Simulation summary

Q: What does r²SCAN give for TlSbO4 (space group P2/c, No. 13)?
A: The V/N is 13.0 Å3/atom.

Task: estimate the r²SCAN result for Al3AsS3 (space group Cmc21).
Answer: V/N 22.5 Å3/atom

Q: What does r²SCAN give for Dy5W(BO3)6 (space group P-1, No. 2) (remark: 4f levels left out)?
A: The calculated band gap is 2.24 eV.

Task: estimate the r2SCAN+D4 result for arsenenic acid (space group P-1, No. 2).
Answer: density ρ 4.44 g/cm3 and decomposition energy (negative if stable) 24 meV atom⁻¹

Q: What does r²SCAN give for CuTiTeO6 (space group C2)?
A: The rigidity modulus is 49 GPa and the Young's modulus E is 128 GPa.

Task: estimate the r2SCAN+D4 result for the (0001) surface of Sb4Se3 (space group R-3m, No. 166).
Answer: surface energy 0.13 J m⁻²

Task: estimate the GGA-PBEsol result for Mn4AuB4 (space group Immm, No. 71).
Answer: K_0 237 GPa

Task: estimate the r²SCAN result for Sr2ZrSiO6 (space group Fm-3m, No. 225).
Answer: magnetization M 0.00 μB per atom

Task: estimate the r²SCAN result for the (021) surface of HoPdGa2 (space group Cmcm).
Answer: surface energy 1.45 J m⁻²

Task: estimate the r²SCAN result for the (1 1 1) surface of Ta3Al3C (space group Fd-3m, No. 227).
Answer: surface energy 2.08 J m⁻²

Task: estimate the r²SCAN result for Li7BiSe2 (space group I4/mmm).
Answer: magnetization M 0.00 μB per atom

Q: What does r²SCAN give for CuZnAl (space group F-43m, No. 216)?
A: The rigidity modulus is 30.9 GPa and the Young's modulus E is 84 GPa.

Q: What does r2SCAN0 give for Sr16LaZr7O32 (space group P-1, No. 2)?
A: The calculated band gap is 2.15 eV.

Q: What does r²SCAN give for ScRh3Ga2 (space group P-3m1, No. 164)?
A: The K_0 is 190 GPa.

Task: estimate the r2SCAN+rVV10 result for Pb4SF6 (space group R-3m, No. 166).
Answer: shallow-acceptor binding energy (hydrogenic effective-mass model) 55.7 meV, a_B* of a hydrogen-like acceptor 4.0 Å, shallow-donor binding energy in the hydrogenic effective-mass approximation 12.8 meV, donor Bohr radius 14.4 Å and effective static dielectric constant seen by a point charge 36.3

Task: estimate the GGA-PBEsol result for YScSi (space group I4/mmm, No. 139) (elements: metals).
Answer: energy cost of the most favourable interchange of two atoms of different species 0.75 eV

Task: estimate the r2SCAN+rVV10 result for RbNbSe2 (space group P6_3/mmc, No. 194).
Answer: K_0 65 GPa

Task: estimate the r²SCAN result for SrLa3Sc2Mg2Ge4H3 (space group P4/nmm, No. 129).
Answer: heat of formation -0.78 eV/atom

Task: estimate the r²SCAN result for the (1 0 0) surface of Ca2LaRu2O7 (space group Cmc2_1, No. 36).
Answer: H2O adsorption energy ΔE_ads in the molecular state from r2SCAN -1.09 eV

Q: What does r²SCAN give for the (1 0 0) surface of CaCuGe3 (space group Pm-3n, No. 223) (remark: perhaps lowered by a distortion)?
A: The surface energy is 0.45 J m⁻².

Task: estimate the GGA-PBEsol result for ThMg2 (space group Fd-3m, No. 227) (compare: elements).
Answer: V_PBEsol 25.28 Å3/atom and formation energy calculated with the PBEsol functional 0.041 eV/atom
In the lab, ThMg2 (Fd-3m) shows a volume of 26.23 Å³/atom (diffraction). In the lab, ThMg2 (phase not stated) shows a formation enthalpy of -7.5 kcal/mol, or -0.108 eV/atom (298 K).

Q: What does r²SCAN give for Ti29N30 (space group P4/m, No. 83)?
A: The rigidity modulus is 198 GPa and the Young's modulus E is 484 GPa.

Q: What does r2SCAN+rVV10 give for RbLiO (space group P4/nmm, No. 129)?
A: The V/N is 14.9 Å3/atom.
When RbLiO (Pnma) is measured, the volume is 17.11 Å³/atom (diffraction).

Task: estimate the r2SCAN+U result for MnSc2O4 (space group Cmcm, No. 63).
Answer: density ρ 4.41 g/cm3 and decomposition energy (negative if stable) 76 meV atom⁻¹

Q: What does G0W0@r2SCAN give for Cs3RbTlAl3S8 (space group C2, No. 5) (start: r²SCAN)?
A: The minimum direct G0W0 band gap (r2SCAN starting point) is 4.16 eV and the difference between the direct and fundamental band gaps (G0W0 from r2SCAN) is 0.00 eV.

Q: What does r2SCAN+rVV10 give for Be3TeSe2 (space group I-4m2, No. 119)?
A: The rigidity modulus is 51 GPa and the Young's modulus E is 125 GPa.

Task: estimate the r2SCAN+rVV10 result for caesium tetrafluoroargentate(III) (space group Cmc2_1, No. 36).
Answer: V/N 20.4 Å3/atom

Q: What does r2SCAN+U give for inverse spinel diiron nickel tetraoxide (space group P4_122, No. 91)?
A: The heat of formation is -1.60 eV/atom.
When NiFe2O4 (cubic, Fd-3m) is measured, the formation enthalpy is -1077 kJ/mol.

Q: What does GGA-PBEsol give for the (1 1 0) surface of VW (space group Pm-3m, No. 221)?
A: The surface energy is 3.21 J m⁻².

Task: estimate the r²SCAN result for a neutral Se vacancy in ZnSc2Se4 (space group Pnma).
Answer: ΔM_tot per vacancy 0.00 μB

Task: estimate the r²SCAN result for Mn2Fe (space group I4/mmm).
Answer: density ρ 6.78 g/cm3, decomposition energy (negative if stable) 78 meV atom⁻¹, E_coh 3.63 eV/atom and density of states at the Fermi level 0.54 per eV per atom

Q: What does HSE give for NaSr4Y(BO3)4 (space group P2/m)?
A: The density ρ is 4.21 g/cm3 and the decomposition energy (negative if stable) is 29 meV atom⁻¹.